DFT results

1. tetragonal YC2, (100) surface plane, 3.6 Å film: DFT-r2SCAN E_vac − E_F 3.45 eV
2. corundum-type Ga2O3, Si replacing Ga, 1 in 16: DFT-PBEsol unit cell dimension a 5.009 angstrom, lattice parameter c 13.48 angstrom, average distance from the impurity site to the 6 nearest atoms 1.838 angstrom, per-atom volume change ΔV/V_0 0.288 %
3. alpha-PbO2-type GeO2: DFT-PBE cell volume per atom 9.5 Å3/atom; vs expt.: GeO2 (P42/mnm): volume = 9.23 Å³/atom (diffraction)
4. monoclinic MnP2SnS6 (space group C2), two-dimensional crystal, 2 layers: DFT (LDA) electron effective mass m* 2.32 m0
5. β-Ge3N4 (space group P63/m), C substituting for N (site 2 of 2), 1 in 16: DFT-PBEsol net spin magnetization integrated over the cell 1 Bohr magnetons, maximum local spin moment 0.423 Bohr magnetons
6. ordered W0.5Mo0.5S2, two-dimensional crystal, under +1% of biaxial strain in its plane: DFT-PBE CBM depth below vacuum 4.16 eV
7. WC-type TaN: PET-MAD-S 1.6 (machine-learned potential) enthalpy of formation -1.34 eV/atom; vs expt.: TaN (phase not stated): formation enthalpy = -252 kJ/mol, or -1.31 eV/atom (298 K)
8. orthorhombic BiPO4 (space group Cmcm), (001) surface plane, 14.4 Å film: DFT-r2SCAN average nearest-neighbor distance 1.669 angstrom, separation of the film's two opposite outermost atomic planes 13.12 angstrom, min. internuclear distance 1.527 angstrom
9. orthorhombic BaSi2 (space group Pnma): DFT-HSE06 computed largest eigenvalue gap in the neighborhood of the Fermi level 1.146 eV, computed energy gap between occupied and unoccupied states 1.146 eV; vs expt.: band gap = 1.3 eV (orthorhombic BaSi2 type, 300 K, indirect)
10. ilmenite-type TaLiO3: DFT-PBEsol enthalpy of formation -2.73 eV/atom; vs expt.: TaLiO3 (hexagonal, R3c): formation enthalpy = -1419.2 kJ/mol (298 K)
11. tetragonal WSi2: DFT-PBE cell volume per atom 13.7 Å3/atom; vs expt.: volume = 13.48 Å³/atom (diffraction)
12. orthorhombic GeS (space group Pnma): vdW-DF computed electronic band gap 1.36 eV; vs expt.: band gap = 1.65 eV (orthorhombic, direct)
13. triclinic ReMnS4 (space group P-1): vdW-DF-C09 m_h* (harmonic average over directions) 1.312 m0
14. hexagonal YLaH6O6 (space group P-6): DFT (LDA) (remark: doubtful: the cell and its end members may not have kept one structure) mixing enthalpy with respect to P63/m YH3O3 and P63/m LaH3O3 12.73 meV/atom
15. NaC (space group I41/acd), (110) surface, 7.1 Å film: DFT-PBEsol average nearest-neighbor distance 1.889 angstrom, separation of the film's two opposite outermost atomic planes 5.696 angstrom, min. internuclear distance 1.261 angstrom
16. YCl (space group R-3m), sheet, 2 layers: r²SCAN+rVV10 density of electronic states g(E) within roughly 0.2 eV on either side of the Fermi level 1.799 states/eV per atom